SevenNet-0 (machine-learned potential) gives CuLaO₂ in P3m1 (remark: doubtful) a ΔE_f of -2.01 eV per atom.
MACE-MPA-0 (machine-learned potential) predicts that FOV in R3̄m has an energy relative to the R3̄ phase of -11.17 meV atom⁻¹.
rigid-ion Morse (force field) predicts that cubic O₃SrTi in Pm3̄m ((111)-plane biaxial strain: -4.5%) has a strain-induced change in total energy of 65.03 meV atom⁻¹ and a mean in-plane stress σ_∥ (positive = tensile) of -20.80 GPa.
MACE-MPA-0+D3(BJ) (machine-learned potential) predicts that BaO₆SrTi₂ in Fm3̄m ((001)-plane biaxial strain: +3%) has a strain-induced change in total energy of 22.29 meV atom⁻¹ and a mean in-plane stress σ_∥ (positive = tensile) of 9.000 GPa.
PBE gives B₄CoPt₃ in Pm a DOS within ~0.2 eV of E_F of 0.242 states/eV per atom.
HSE06@PBE predicts that SnSiO4 in Pmmm has a calculated lowest direct band-gap energy E_dir of 3.284 eV.
GFN1-xTB (tight binding) gives GeSn in F4̄3m (at p = 1.5 GPa) a volume per atom of 27.7 Å³/atom.
PBE gives Co₃NiSi₈ in Pmmm (remark: doubtful: the average over energy may be far from the value at the Fermi level itself, and can even change the other way) a DOS within ~0.4 eV of E_F of 0.264 states/eV per atom.
LDA gives HfVSn2S8 in C2/m a net magnetic moment μ of 0.08 μB per atom.
PET-OMat-S (machine-learned potential) gives RuRhCo2 in C2/m (+1% biaxial strain in the (100) plane) a strain-induced change in total energy of 3.362 meV atom⁻¹ and a mean in-plane stress σ_∥ (positive = tensile) of 4.203 GPa.
SCAN gives HfRu₄Si₄Zr in P4/mmm a volume per atom of 15.2 Å³/atom.
SevenNet-0+D3(BJ) (machine-learned potential) gives N₇Sc₆Y in Immm an incompressibility of 197 GPa.
PBE gives rutile-type F₂V ((001) biaxial strain, ε_∥ = +1%, ε_⊥ = 0) an average nearest-neighbor distance of 2.112 Å, a distance from fluorine to the closest atom in its first coordination shell of 2.112 Å and a maximum first-shell bond length around fluorine of 2.118 Å.
HSE06 predicts that GeSn5N8 in I-4 has a calculated bandgap of 1.27 eV.
PET-MAD-S 1.6 (machine-learned potential) gives In₃Li₂PbSn₂ in Pmmm ((001)-plane biaxial strain: +0.75%) a volume per atom of 24.4 Å³/atom.
PBE predicts that GeO₄Sn in Cmmm ((001)-plane biaxial strain: +1%) (remark: without LO-TO splitting) has a top zone-centre optical mode of 727 1/cm.
PBE gives pseudobrookite-type MgO₅Ti₂ a maximum first-shell bond length around magnesium of 2.226 Å.
Measurements on unstrained LiMgN (alloy, Fm-3m) find a band gap of 3.3 eV. PBE0@PBE gives LiMgN in Pnma ((100)-plane biaxial strain: -4.5%) a calculated lowest direct band-gap energy E_dir of 3.958 eV.
PBE+U predicts that MnO₃Pd in Pmma has a ΔE_f of -1.35 eV per atom.
Experimentally, PbS (Fm-3m) has a highest zone-centre phonon of 65.04 cm⁻¹ (300 K, zone-centre TO phonon). PBE predicts that galena (PbS) in Fm-3m (remark: without LO-TO splitting) has a top zone-centre optical mode of 44 1/cm.
r2SCAN gives GePd₃Y in P4mm ((001)-plane biaxial strain: +1%) a calculated bandgap of 0.00 eV.
rVV10+SOC gives Al₄In₂N₃Sb₃ in P3m1 (at p = 4 GPa) a DOS within ~0.4 eV of E_F of 0.283 states/eV per atom.
PBEsol predicts that K₃Nb₂O₉Ta in Cmmm (uniaxially strained by +1% along [010], zero transverse strain) has a conduction-band effective mass of 0.39 m_e.
r2SCAN predicts that Ag₅CuSn₂ in Pm ((001)-plane biaxial strain: +2.4%) has a maximum first-shell bond length around silver of 3.096 Å and an out-of-plane strain ε_⊥ for the (001) orientation of -3.037 %.